alpha-Sn, (311) slab, 7.9 Å thick hydrogen-passivated film | DFT-HSE06 | computed direct gap Eg,dir 1.610 eV; vs experiment: bulk Sn (Fd-3m): band gap = 0 eV (at an unstated temperature)
tetragonal Li2 O1 in P42/mnm, #136, (110) slab, film 12.1 angstroms in thickness | MACE-MPA-0 (machine-learned potential) | surface formation energy 0.64 J m⁻²
trigonal C1 Ta2 in P-31m, #162, (10-10) slab, film 7.8 angstroms in thickness | DFT-PBEsol | surface formation energy 3.65 J m⁻²
La2InSi2 in P4/mbm, Bi substituting for Si, 1 in 12 | PET-OMAD-S (machine-learned potential) | substitutional energy 0.51 eV
monoclinic Hg2 Mg1 S1 Te3 Zn1 in Pm, #6 | DFT-PBEsol | mean interatomic distance between zinc and its 4 nearest neighbouring atoms 2.587 Å | mean interatomic distance between mercury and its 4 nearest neighbouring atoms 2.756 Å
Ag3ZnAl6 in P-3m1, neutral Ag-on-Zn antisite, 40-atom cell, from the pure elements | DFT-PBEsol | ΔEf -0.24 eV
cubic Al2 Mn1 V1 in F-43m, #216, (110) slab, film 16.6 angstroms in thickness | DFT (LDA) | total magnetic moment per atom 0.10 μB per atom
LaTaN2O in Pmc21, (010) surface, 11.3 Å film | HISS | electron affinity (EA) 3.04 eV
RhPd2Cu9 in P4/mmm, neutral Cu vacancy (site 3 of 4), 48-atom cell, from the pure elements | DFT-PBEsol | ΔEf 1.36 eV
cubic Mo3 Ta1 in Fm-3m, #225, (110) slab, film 8.9 angstroms in thickness | DFT-HSE06 (remark: doubtful: it includes the strain energy of another functional's geometry) | surface formation energy 3.18 J m⁻²
VPt2Pd6 in Fmmm, (100) surface, 7.7 Å film | r2SCAN+SOC (remark: doubtful: it includes the strain energy of another functional's geometry) | surface formation energy 1.96 J m⁻²
Ca3InO in P63/mmc, (11-20) surface, 10.2 Å film | HISS | work function φ 3.43 eV
triclinic Ag4 B4 S1 Se6 Te1 in P1, #1 | DFT (LDA) | computed energy gap 1.34 eV
rhombohedral Cs4 H5 K1 in R-3m, #166, (11-20) slab, film 8.6 angstroms in thickness | DFT-HSE06 | computed energy gap 2.92 eV
trigonal Al6 La2 Pd1 in P-3m1, #164, (10-10) slab, film 21.0 angstroms in thickness | DFT-PBEsol | surface formation energy 1.08 J m⁻²
tetragonal Rh1 V8 in I4/mmm, #139, vanadium-site Fe (Fe_V) (next to 8 V), substituted fraction x = 1/24 | HISS | D(E) averaged from about 0.4 eV below to about 0.4 eV above EF 0.662 states/eV per atom
monoclinic Ag1 S2 Y1 in P2/m, #10, (100) slab, film 19.4 angstroms in thickness | N12 (remark: doubtful: it includes the strain energy of another functional's geometry) | surface formation energy 0.26 J m⁻²
triclinic Ge11 Si4 Sn1 in P1, #1, neutral vacancy on the Ge sublattice (VGe) (site 7 of 11), supercell of 32 atoms | DFT-PBEsol | D(E) averaged from about 0.4 eV below to about 0.4 eV above EF 0.177 states/eV per atom
rhombohedral Cd2 O6 Si1 Sn1 in R3, #146, neutral vacancy on the O sublattice (VO) (next to 1 Si), supercell of 40 atoms | DFT-r2SCAN | computed largest energy gap near the Fermi level 1.643 eV | computed E_LUMO − E_HOMO 1.643 eV
rhombohedral N2 V3 in R-3c, #167, (0001) slab, film 9.4 angstroms in thickness | PBEsol+DMFT | largest long-lived d-shell local moment in the paramagnetic state 0.376 Bohr magnetons | largest equal-time local magnetic moment of any d shell 1.806 Bohr magnetons | quasiparticle mass enhancement 1.386
monoclinic La6 P2 Rh1 S3 in C2/m, #12, neutral vacancy on the La sublattice (VLa) (next to 2 P, 1 Rh and 3 S), 36-site supercell, all Δμ = 0 relative to the elemental phases | DFT-HSE06 (remark: doubtful: it includes the strain energy of another functional's geometry) | ΔEf 3.77 eV
tetragonal Ba1 In2 Sb1 in P4mm, #99, neutral In antisite on the Ba site (InBa), supercell of 32 atoms | DFT-HSE06 | D(E) averaged from about 0.4 eV below to about 0.4 eV above EF 0.201 states/eV per atom
C14 YRu2, (10-10) slab, film 13.5 angstroms in thickness | r2SCAN+SOC | D(E) averaged from about 0.2 eV below to about 0.2 eV above EF 1.160 states/eV per atom
monoclinic Ge5 Sn1 in P21, #4, Ge-site In (InGe) (site 5 of 5), substituted fraction x = 1/20 | DFT-r2SCAN | substitutional energy 0.47 eV
tetragonal Cu2 S4 Sn1 Zn1 in I-42m, #121, Sn-site Pd (PdSn), substituted fraction x = 1/4 | r2SCAN+rVV10 | computed E_LUMO − E_HOMO 0.000 eV
tetragonal Al1 Co2 Mo1 in P4/mmm, #123, neutral C interstitial (C_i), 32-site supercell, all Δμ = 0 relative to the elemental phases | r2SCAN+rVV10 | ΔEf 0.52 eV
rhombohedral Fe5 Mn3 in R-3m, #166, (11-20) slab, film 4.8 angstroms in thickness | DFT-PBEsol (remark: doubtful) | D(E) averaged from about 0.2 eV below to about 0.2 eV above EF 1.230 states/eV per atom | spin polarization near EF -9.35 % | maximum atom-resolved spin moment 2.880 Bohr magnetons
tetragonal Mg3 Rh4 V1 in P4/mmm, #123, (110) slab, film 10.8 angstroms in thickness | DFT (LDA) | total magnetic moment per atom 0.00 μB per atom
Al3 Co2 Pt1, (110) surface slab, ~8 Å thick, indexed on the ordered crystal's axes | HISS | total magnetic moment per atom 0.45 μB per atom
Ta2NbWSe8 in Pmm2, N substituting for Se (next to 1 Ta and 2 W), 1 in 16 | DFT-HSE06 | D(E) averaged from about 0.4 eV below to about 0.4 eV above EF 0.377 states/eV per atom
In2SeS in P63mc, sheet, 1 layer | r2SCAN+D3(BJ) | directional harmonic mean hole mass ⟨1/mh*⟩⁻¹ 3.902 m_0
hexagonal Al5 Ba4 Ga1 Sr1 in P-6m2, #187, neutral vacancy on the Ba sublattice (VBa) (14-fold site), 33-site supercell, all Δμ = 0 relative to the elemental phases | DFT (LDA) (remark: doubtful: it includes the strain energy of another functional's geometry) | ΔEf 1.80 eV